DFT results

| formula | space group | case | expt. | method | remark | atomic volume [Å³/atom] |
|---|---|---|---|---|---|---|
| PtNiS2 | Pmmm | - | - | GGA-PBE | - | 17.6 |
| SnTi3Te8 | P-4 | - | - | SevenNet-0 (machine-learned potential) | doubtful: it relaxed to a cell whose proportions differ from the given one's by over 8% | 28.9 |
| Sn$_2$Sb$_2$Se$_5$ | Cm | -2% axial strain in the [100] direction | - | r²SCAN | - | 28.5 |
| ordered K$_{1.5}$Na$_{0.5}$SO$_4$ | P$\bar{3}$m1 | 2.5 GPa | K1.5Na0.5SO4 (P-3m1) at ambient pressure: volume 14.59 Å³/atom (diffraction) | GGA-PBE | - | 14.2 |
| ReO3-type WO$_3$ | - | ε$_{biax}$ = +0.5% in the (001) plane | unstrained WO3 (P21/c): volume 13.22 Å³/atom (diffraction) | GGA-PBEsol | - | 13.9 |
| GeZrO$_3$ | Pm$\bar{3}$m | - | - | GGA-PBEsol | - | 13.6 |
| RuAl2Co | Fm-3m | at 20 GPa | - | GGA-PBE | - | 11.6 |
| Ga6Sb5As | P3m1 | - | - | GGA-PBEsol | - | 27.6 |
| spinel LiV$_2$O$_4$ | - | ε$_{biax}$ = -1.5% in the (001) plane | unstrained LiV2O4 (Fd-3m): volume 10.00 Å³/atom (295 K, diffraction) | GGA-PBEsol | - | 9.5 |
| IrCoSi$_2$ | Pmn2$_1$ | - | - | SevenNet-0 (machine-learned potential) | - | 13.1 |
| Hg$_2$PBr | R3m | - | - | DFT-LDA | - | 27.7 |
| ordered Ge$_{0.75}$Si$_{0.25}$ | P3m1 | ε$_{biax}$ = -0.75% in the (0001) plane | - | DFT-LDA | - | 20.9 |
| rock-salt YAs | Fm-3m | at 4.5 GPa | YAs (Fm-3m) at ambient pressure: volume 24.21 Å³/atom (diffraction) | GGA-PBEsol | - | 22.6 |
| Sr$_2$Mn$_3$CuO$_6$ | Fmmm | - | - | PBE+U | - | 13.6 |
| ordered SrZr$_{0.5}$Hf$_{0.5}$O$_3$ | P4mm | - | - | GGA-PBEsol | - | 13.9 |
| CoBi | P63/mmc | - | - | PET-OMat-S (machine-learned potential) | - | 19.0 |